Calculated properties

DFT-r2SCAN predicts that Na$_{3}$CrNp$_{3}$S$_{8}$ (R$\bar{3}$m, #166) has a V/N of 23.9 Å³/atom.

DFT-r2SCAN predicts that RuCu3Zn4 (P4/mmm) has a V/N of 12.7 Å³/atom.

DFT-r2SCAN predicts that Sr$_{2}$NiAgN (P4/mmm, #123) has a V/N of 21.1 Å³/atom.

DFT-r2SCAN gives V$_{3}$WAl (P$\bar{1}$, #2) a V/N of 14.2 Å³/atom.

DFT-r2SCAN gives AuGaSn (P4/nmm) a V/N of 22.0 Å³/atom.

DFT-r2SCAN predicts that NaNdSiS4 (P21/m) has a V/N of 23.4 Å³/atom.

DFT-r2SCAN gives RuRh9Pt2 (P4/mmm) a V/N of 13.9 Å³/atom.

r2SCAN+U gives LuNi$_{2}$O$_{4}$ (Fd$\bar{3}$m, #227) a V/N of 11.3 Å³/atom.

DFT-r2SCAN gives PtGeBi (P2$_{1}$3, #198) a V/N of 21.9 Å³/atom.

r2SCAN+rVV10 predicts that LiHCl$_{2}$ (Cm, #8) has a V/N of 19.1 Å³/atom.

r2SCAN+rVV10 gives RbNaNpCl$_{6}$ (P$\bar{3}$1c, #163) a V/N of 32.6 Å³/atom.

DFT-r2SCAN gives Na$_{2}$DyMoO$_{4}$(PO$_{4}$) (Ibca, #73) a V/N of 14.3 Å³/atom.

DFT-r2SCAN predicts that Sc$_{2}$MgSi$_{2}$ (P4/mbm, #127) has a V/N of 18.6 Å³/atom.

DFT-r2SCAN gives TaW$_{4}$Mo (P2$_{1}$/m, #11) a V/N of 16.1 Å³/atom.

DFT-r2SCAN predicts that YZrRu$_{6}$B$_{4}$ (Pmmm, #47) has a V/N of 12.8 Å³/atom.

r2SCAN+rVV10 gives YbLu2Po4 (P2/m) a V/N of 34.5 Å³/atom.

DFT-r2SCAN predicts that HfMnPt6 (P4/mmm) has a V/N of 15.5 Å³/atom.

DFT-r2SCAN gives half-Heusler ErNiSb a V/N of 20.5 Å³/atom. In the lab, it shows a volume of 20.55 Å³/atom (diffraction).

DFT-r2SCAN predicts that Li$_{4}$Nd$_{3}$Ge$_{4}$ (Immm, #71) has a V/N of 20.3 Å³/atom. In experiments on Li4Nd3Ge4 (Immm), the volume is 19.98 Å³/atom (200 K, diffraction).

DFT-r2SCAN predicts that SnGe (F$\bar{4}$3m, #216) has a V/N of 28.8 Å³/atom.

r2SCAN+rVV10 gives SrSn$_{2}$Cl$_{6}$·5H$_{2}$O (C2/c, #15) a V/N of 14.7 Å³/atom.

r2SCAN+rVV10 gives La$_{3}$Sb$_{2}$Te (Immm, #71) a V/N of 34.4 Å³/atom.

DFT-r2SCAN predicts that NaPtUSe3 (Cmcm, #63) has a V/N of 24.2 Å³/atom.

DFT-r2SCAN gives Cu$_{3}$In$_{2}$GaSe$_{6}$ (C2, #5) a V/N of 23.6 Å³/atom.

DFT-r2SCAN predicts that CuNiPtS$_{4}$ (Imma, #74) has a V/N of 16.7 Å³/atom.

DFT-r2SCAN gives ScZr$_{2}$As (Cmcm, #63) a V/N of 21.1 Å³/atom.

r2SCAN+rVV10 gives CsLiBaBr4 (P21/m) a V/N of 34.5 Å³/atom.

DFT-r2SCAN predicts that ScMnFeC$_{2}$ (I$\bar{4}$m2, #119) has a V/N of 10.2 Å³/atom.

r2SCAN+rVV10 predicts that NaAgHgCl$_{4}$ (Imma, #74) has a V/N of 23.2 Å³/atom.

r2SCAN+U gives ferrosilite (FeSiO$_{3}$) (Pbca, #61) a V/N of 11.0 Å³/atom. Experiment gives it a volume of 10.94 Å³/atom (297 K, diffraction).

DFT-r2SCAN predicts that Ta$_{3}$MnRu$_{2}$ (Cmmm, #65) has a V/N of 15.2 Å³/atom.

DFT-r2SCAN gives W$_{2}$CoRh$_{5}$ (Amm2, #38) a V/N of 13.7 Å³/atom.